crystal; symmetry; system; measured; method; remark; result
In2TeP; R-3m; Cl substituting for P, 1 in 7; -; PBE; -; near-Fermi-level density of states (DOS, window half-width ≈ 0.4 eV) 0.281 states/eV per atom
BiSb3Se3Te3; Cm, No. 8; -; -; PBE+D3(BJ); -; "length of lattice vector a 19.61 Å; length of lattice vector b 4.178 Å; cell length c 7.234 Å; ρ 6.745 g/cm³; average nearest-neighbor distance 2.929 Å; conventional-cell β 97.31 °"
MoReS2Te2(110); Imm2, No. 44; 15.0 Å thick film; -; r2SCAN+rVV10; doubtful: it includes the strain energy of another functional's geometry; surface energy γ 0.65 J/m2
Ba3SSe2; P-6m2; neutral Ba vacancy (site 2 of 4), 36-atom cell; -; PBE; doubtful: the moment doesn't fit the electron count, so bands are partly filled on this k-mesh; "net spin magnetisation per cell 1.806 Bohr magnetons; maximum local spin moment 0.128 Bohr magnetons"
Ba3Al2Si2; Immm, No. 71; neutral Al-on-Si antisite defect, 35 atoms/cell; -; PBE; -; near-Fermi-level density of states (DOS, window half-width ≈ 0.4 eV) 0.560 states/eV per atom
Hg4S2SeTe(010); Cm, No. 8; 8.6 Å thick film; -; PBEsol; -; "average nearest-neighbor distance 2.540 Å; slab thickness d between the centres of the outermost atoms 7.476 Å; shortest interatomic distance 2.475 Å"
In2GaPAs2; Imm2, No. 44; Ti at the In position (next to 4 As), 1 out of 10; -; PBEsol; doubtful: it includes the strain energy of another functional's geometry; substitution energy E_sub 0.21 eV
ScGeSbTe4; R3m, No. 160; 2D sheet, 1L; -; rev-vdW-DF2; -; ΔE_f -0.27 eV/atom
ZnSnO3 (zinc metastannate); C2/m, No. 12; (100) surface, 12.6 Å thick film; -; PBEsol; -; EA 5.72 eV
Al3PAs2(100); I-4m2, No. 119; 9.9 Å thick film; -; HSE06@PBE; -; computed energy gap 1.46 eV
Hf2SnS6; P-3m1, No. 164; neutral Sn-on-S antisite defect (site 3 of 3), 36 atoms/cell; -; r2SCAN+D3(BJ); -; "net spin magnetisation per cell 1.997 Bohr magnetons; maximum local spin moment 0.536 Bohr magnetons"
Ta2Nb3N5; P-6m2, No. 187; -; -; PBEsol; -; near-Fermi-level density of states (DOS, window half-width ≈ 0.4 eV) 0.101 states/eV per atom
Ta2V3Mn; R-3m; Ti substituting for Ta, 25% Ti; -; PBEsol; -; near-Fermi-level density of states (DOS, window half-width ≈ 0.4 eV) 0.649 states/eV per atom
K4Br3Cl; Pm-3m, No. 221; -; -; PBE; -; "computed maximum gap around the Fermi energy 4.490 eV; computed energy gap between occupied and unoccupied states 4.490 eV"
ScSbSeTe2; R3m, No. 160; Bi at the Te position (next to 3 Sc), 1 out of 14; -; LDA; doubtful: it includes the strain energy of another functional's geometry; substitution energy E_sub 1.81 eV
Au4ZnCd3; R-3m, No. 166; -; -; WC; -; computed energy gap 0.00 eV
tetragonal molybdenum dioxide(100); -; 11.7 Å thick film; MoO2 (monoclinic distorted rutile, P21/c): work function = 5.15 eV (VLEED); optB88-vdW; -; electron work function 4.92 eV
InAlAsSb; R3m; -; -; PBEsol; -; V/N 28.5 Å³ per atom
AuAg3; P-6m2; -; -; WC; -; near-Fermi-level density of states (DOS, window half-width ≈ 0.4 eV) 0.272 states/eV per atom
Cd2ZnTe3(110); Cmc21, No. 36; 4.4 Å thick film; -; PBEsol; -; ionisation energy 5.67 eV
MgZn2Cd2O5; Cm; -; -; PBE; doubtful: it includes the strain energy of another functional's geometry; ΔE_f -1.46 eV/atom
RuIr2NiSi8; P2/m, No. 10; -; -; PBEsol; doubtful: it includes the strain energy of another functional's geometry; ΔE_f -0.48 eV/atom
BaSeS; Cc; (010) surface, 7.2 Å film; -; PBE+D3(BJ); doubtful: it includes the strain energy of another functional's geometry; surface energy γ 0.74 J/m2
PdAuCu2Sn2(100); I4mm, No. 107; 6.0 Å thick film; -; PBE; -; near-Fermi-level density of states (DOS, window half-width ≈ 0.2 eV) 0.407 states/eV per atom
Au; Fm-3m; (111) surface, 4.7 Å film; Au (fcc, Fm-3m): mean surface energy = 1.4 J/m²; SevenNet-l3i5 (machine-learned potential); -; surface energy γ 0.79 J/m2
As4S3Se3; Cm, No. 8; 2D sheet, layer count 2; -; LDA; doubtful; ionisation energy 5.26 eV
ZnWO4 (zinc tungstate); P2/c, No. 13; (001) surface, 9.9 Å thick film; -; PBEsol; -; EA 4.94 eV
Pt4GeSi; C2/m, No. 12; -; -; PBEsol; -; near-Fermi-level density of states (DOS, window half-width ≈ 0.4 eV) 0.278 states/eV per atom
Ag2BiNbO6; R3, No. 146; -; -; PBEsol; -; ΔE_f -1.24 eV/atom
MoNbS2Se2; P-6m2, No. 187; Cl at the Se position, 1 out of 8; -; PBE+D3(BJ); -; substitution energy E_sub -1.17 eV
Ga2AlAsSb2; -; slab model of the (010) surface, film thickness ca. 9 Å, Miller indices {100} in the underlying tetragonal lattice, N substitution at the outermost As positions; -; LDA; -; electron work function 4.72 eV
TiMoN(110); I41md, No. 109; 4.4 Å thick film; -; PBE; doubtful: it includes the strain energy of another functional's geometry; surface energy γ 2.68 J/m2